{"formula": "V₂WC₂", "sg": "No. 36", "xc": "WC", "D(E) averaged from about 0.2 eV below to about 0.2 eV above EF [states/eV per atom]": 0.550}
{"formula": "Pd₄Ag₂AlZn", "sg": "No. 123", "xc": "DFT-r2SCAN", "D(E) averaged from about 0.2 eV below to about 0.2 eV above EF [states/eV per atom]": 0.250, "modulus of rigidity (Hill average) [GPa]": 53.14, "E_VRH [GPa]": 142.2, "elastic modulus C11 [GPa]": 209.6, "elastic modulus C12 [GPa]": 103.6, "elastic modulus C13 [GPa]": 128.3}
{"formula": "Pt₄In₃Al", "sg": "No. 139", "xc": "optPBE-vdW", "D(E) averaged from about 0.2 eV below to about 0.2 eV above EF [states/eV per atom]": 0.398}
{"formula": "CuAuIn3", "sg": "P2/m", "case": "on the lattice of PdAuIn3", "xc": "N12", "D(E) averaged from about 0.2 eV below to about 0.2 eV above EF [states/eV per atom]": 0.415}
{"formula": "MoRhCu₄", "sg": "No. 216", "xc": "DFT-HSE06", "D(E) averaged from about 0.2 eV below to about 0.2 eV above EF [states/eV per atom]": 0.529}
{"formula": "NbMoCu₃Al₃", "sg": "No. 25", "case": "-1.2% axial strain in the [001] direction", "xc": "DFT (LDA)", "D(E) averaged from about 0.2 eV below to about 0.2 eV above EF [states/eV per atom]": 0.574}
{"formula": "Pt5SnSb", "sg": "P4/mmm", "xc": "OFR2", "D(E) averaged from about 0.2 eV below to about 0.2 eV above EF [states/eV per atom]": 0.425}
{"formula": "Fe₃Pt", "sg": "No. 223", "case": "parallel (FM) spin order", "xc": "AM05", "D(E) averaged from about 0.2 eV below to about 0.2 eV above EF [states/eV per atom]": 0.972, "degree of spin polarisation around EF [%]": -56.87, "maximum local spin moment [μ_B]": 2.654, "lab value": "Fe3Pt (Pm-3m): ordered moment 2.7 μB (for Fe)"}
{"formula": "ZnPb₄Se₂Te₃", "sg": "No. 12", "case": "at the lattice parameters of ZnHg₄Se₂Te₃", "xc": "DFT-r2SCAN", "D(E) averaged from about 0.2 eV below to about 0.2 eV above EF [states/eV per atom]": 0.043}
{"formula": "FeCoNi2B4", "sg": "Pm", "xc": "DFT (LDA)", "D(E) averaged from about 0.2 eV below to about 0.2 eV above EF [states/eV per atom]": 0.432}
{"formula": "Sr2Ti2Sb2OF2", "sg": "I4/mmm", "xc": "DFT-PBEsol", "D(E) averaged from about 0.2 eV below to about 0.2 eV above EF [states/eV per atom]": 0.394}
{"formula": "TaNbN₂", "sg": "No. 164", "case": "+1.5% (112̄0) biaxial strain, out-of-plane dimension fixed", "xc": "optB88-vdW", "D(E) averaged from about 0.2 eV below to about 0.2 eV above EF [states/eV per atom]": 0.275, "strain energy [meV per atom]": 11.22, "⟨σ∥⟩ (tension positive) [GPa]": 10.63}
{"formula": "Ti₃V₂N₄", "sg": "No. 12", "case": "under 8 GPa", "xc": "DFT-r2SCAN", "D(E) averaged from about 0.2 eV below to about 0.2 eV above EF [states/eV per atom]": 0.260}
{"formula": "NbSnSe₄", "case": "two-dimensional crystal, biaxial strain ε∥ = +3%", "xc": "DFT-PBEsol", "D(E) averaged from about 0.2 eV below to about 0.2 eV above EF [states/eV per atom]": 0.509, "strain energy [meV per atom]": 14.68, "mean in-plane 2D stress (positive = tensile) [N/m]": 1.809}
{"formula": "fcc iridium", "case": "shear strain of +3% between the [110] and [001] directions", "xc": "optB88-vdW", "D(E) averaged from about 0.2 eV below to about 0.2 eV above EF [states/eV per atom]": 0.988, "Fermi-surface average of vF [10⁵ m/s]": 7.478, "strain energy [meV per atom]": 10.56, "τ [GPa]": 7.290}
{"formula": "FeRh₂Al₃", "sg": "No. 123", "case": "shear strain of +1.8% between the [100] and [001] directions", "xc": "DFT-PBEsol", "D(E) averaged from about 0.2 eV below to about 0.2 eV above EF [states/eV per atom]": 0.560, "strain energy [meV per atom]": 1.635, "τ [GPa]": 2.332}